First-principles data

ordered Hf<sub>0.25</sub>Zr<sub>0.5</sub>Ti<sub>0.25</sub>O<sub>2</sub> (Cmm2, orthorhombic), (001) in-plane biaxial strain of +0.8%
functional: PBE
unit-cell parameter a: 6.864 angstrom
lattice constant b: 6.875 angstrom
c lattice constant: 6.342 angstrom
density ρ: 5.957 g/cm3
average distance from each atom to its closest neighbor: 2.038 angstrom
minimum first-shell coordination distance d<sub>min</sub> of Hf: 2.083 angstrom

TaWSe<sub>4</sub> (P-3m1, trigonal)
functional: rSCAN
calculated energy band gap: 0.00 eV

2H-YCuO2 (P63/mmc), at 3 GPa
functional: HSE06
calculated energy band gap: 4.07 eV
experiment: YCuO2 (phase not stated) at ambient pressure: optical gap 3.5 eV

SrSi2 (Pnma)
functional: PET-MAD-S 1.6 (machine-learned potential)
VRH shear modulus G: 23.79 GPa
E<sub>VRH</sub>: 59.47 GPa
polycrystalline Poisson's ratio ν (Hill average): 0.250
polycrystalline longitudinal sound velocity: 4.807 km/s
speed of sound (shear waves, polycrystal): 2.776 km/s
Debye temperature (elastic): 310.6 K
experiment: SrSi2 (P4332): Debye temperature 380 K (polycrystal, from elastic constants, quoted from Hashimoto et al.)

B<sub>4</sub>Ge (R-3m, rhombohedral)
functional: r2SCAN+SOC
formation energy from the elements: 0.33 eV/atom

MgSnS<sub>2</sub> (P-6m2, hexagonal)
functional: B3LYP
calculated minimum vertical band gap: 0.909 eV

Si<sub>2</sub>GeN<sub>4</sub> (P2<sub>1</sub>/m, monoclinic), uniaxial strain ε = +2% along [010]
functional: PBE+D3(BJ)
harmonic average of the effective mass of holes over crystal directions: 1.095 m_e

rutile nickel(II) fluoride
functional: r2SCAN
formation energy from the elements: -2.26 eV/atom
experiment: formation enthalpy -157.2 kcal/mol (298 K)

wurtzite beryllium telluride
functional: PBE
calculated energy band gap: 2.24 eV
experiment: BeTe (zincblende, F-43m): band gap 2.7 eV

Heusler MnNi<sub>2</sub>Al, uniaxial strain ε = -1.5% along [001]
functional: PBEsol
mean density of states in a window of roughly ±0.2 eV centred on E<sub>F</sub>: 0.663 states/eV per atom
mean Fermi velocity ⟨v<sub>F</sub>⟩: 4.290 10⁵ m/s
degree of spin polarisation around E<sub>F</sub>: -33.72 %
maximum spin magnetic moment on a single atom: 3.187 μB
E(ε) − E(0): 0.462 meV per atom
uniaxial stress σ (positive in tension): -0.628 GPa

MgZn<sub>5</sub>O<sub>6</sub> (C222, orthorhombic), uniaxial strain ε = -3% along [001]
functional: rigid-ion Morse (force field)
E(ε) − E(0): 1.200 meV per atom
uniaxial stress σ (positive in tension): -0.993 GPa

PtPdGeSi (Pm, monoclinic)
functional: r2SCAN
remark: doubtful: it includes the strain energy of another functional's geometry
formation energy from the elements: -0.53 eV/atom

LiPS<sub>3</sub> (C2/m, monoclinic), uniaxial strain ε = -1% along [010]
functional: HSE06@PBE
calculated minimum vertical band gap: 3.158 eV

Bi4O3S3 (C2)
functional: PBE+D3
calculated minimum vertical band gap: 1.065 eV

NbMoCSi (R3m, rhombohedral)
functional: PBEsol
mean density of states in a window of roughly ±0.2 eV centred on E<sub>F</sub>: 0.857 states/eV per atom
mean Fermi velocity ⟨v<sub>F</sub>⟩: 3.624 10⁵ m/s

CoNiF<sub>4</sub> (Cmmm, orthorhombic), (001) in-plane biaxial strain of +3.6%
functional: LDA (VWN)+U
maximum spin magnetic moment on a single atom: 2.736 μB

BiSbTe<sub>4</sub> (C2/m, monoclinic)
functional: PET-MAD-S 1.6 (machine-learned potential)
V/N: 33.4 A^3/atom

Cu2In2S3Se (C2)
functional: r2SCAN
remark: doubtful: the gap is so narrow that the bands may be inverted
harmonic average of the effective mass of holes over crystal directions: 0.235 m_e

YBO3 (Pm-3m)
functional: PBEsol
remark: without LO-TO splitting
highest optical phonon frequency at Γ: 607 1/cm

ordered Ge<sub>0.5</sub>Si<sub>0.5</sub>O<sub>2</sub> (P2, monoclinic), at the lattice parameters of SnSiO<sub>4</sub>
functional: HSE06@PBE
calculated minimum vertical band gap: 5.617 eV

AlB<sub>5</sub>N<sub>6</sub> (Amm2, orthorhombic)
functional: rev-vdW-DF2
unit-cell parameter a: 6.421 angstrom
lattice constant b: 2.594 angstrom
c lattice constant: 13.77 angstrom
density ρ: 2.390 g/cm3
average distance from each atom to its closest neighbor: 1.477 angstrom
minimum first-shell coordination distance d<sub>min</sub> of B: 1.379 angstrom

Pr<sub>5</sub>Mn<sub>19</sub>B<sub>2</sub>C<sub>4</sub> (P6/mmm, hexagonal)
functional: PBE
formation energy from the elements: 0.07 eV/atom

Ti<sub>5</sub>V<sub>2</sub>C<sub>2</sub>N<sub>5</sub> (R3m, rhombohedral)
functional: PET-OMAD-S (machine-learned potential)
formation energy from the elements: -1.50 eV/atom

Cu2CoSiS4 (I-42m), at 2.5 GPa
functional: HSE06
net magnetization: 0.00 μ_B/atom